First-principles data

With an estimate of Ce³⁺'s light (r²SCAN+U ΔSCF and a learned potential's force constants, scaled to measurement), we obtain for Cs3YI6 (P21/c) a predicted energy of the 5d–4f luminescence of Ce³⁺ of 3.16 eV.
With r²SCAN, we obtain for ZrMn2O6 (Pbcn) a magnetic moment per atom of 0.0 Bohr magnetons per atom.
Calculations on a (001) slab of CsSeH (P21/m) with r²SCAN yield a semilocal EA of 1.40 eV and a semilocal IP of 4.56 eV.
Calculations on Bi4Au2O9 (P-421c) with r²SCAN yield an average volume per atom of 15 Å³/atom. Measurements on Bi4Au2O9 (Pbca) find a volume of 15.05 Å³/atom (diffraction).
Calculations on the (110) surface of Zr5Ta4C5N4 (I4/mmm) with r²SCAN yield an E_surf of 1.5 J m⁻².
With r²SCAN+U, we obtain for Sr2FeScO5 (Pmc21) a maximum local magnetic moment of 3.70 Bohr magnetons, a magnetization of 0.00 T and an energy gain of the FM state over the most stable alternative spin configuration of -118.5 meV per magnetic atom.
Calculations on Zr3Pb2C2 (P-3m1) with r²SCAN yield a shear modulus of 57.7 GPa and a Young's modulus of 142 GPa.
Calculations on a (113) slab of RhEr2Si3 (Fddd) with r²SCAN+rVV10 yield an E_surf of 1.7 J m⁻².
With r²SCAN, we obtain for Mg2AlGe2P5 (C2221) a bulk modulus B_0 of 75 GPa.
With r²SCAN+U+rVV10, we obtain for a (102) slab of Ti2Mn2F15 (P21) an E_surf of 0.2 J m⁻².
With r²SCAN, we obtain for Al12Cd4BaTeSe8S12 (Fmm2) an average volume per atom of 25 Å³/atom.
With r²SCAN, we obtain for a (331) slab of GaCo6W (Fm-3m) an E_surf of 2.5 J m⁻².
With HSE, we obtain for TlSbO3 (Fd-3m) a calculated minimum vertical gap between the valence and conduction bands of 1.30 eV.
With HSE, we obtain for alpha-V2Zn2O7 a calculated band gap of 4.0 eV.
With r²SCAN, we obtain for interstitial H in LiCaPd (P4/nmm) an interstitial hydrogen binding energy of 0.46 eV, a relaxation volume of one H interstitial of 2.3 Å3 and a change in total magnetic moment of the cell on adding one H atom of 0.00 Bohr magnetons.
Calculations on a (10-14) slab of Hf2CN (R-3m) with r²SCAN (remark: on (10−14), next to C and Hf) yield a kinetic barrier to dissociative adsorption of H2 gas with the r2SCAN meta-GGA of 0.36 eV, an E_a(H2* dissociation, r2SCAN) of 0.51 eV, a r2SCAN transition-state energy for H2 dissociation of 0.36 eV and an E_FS(H2 dissociation, adjacent fragments, r²SCAN) of 0.02 eV.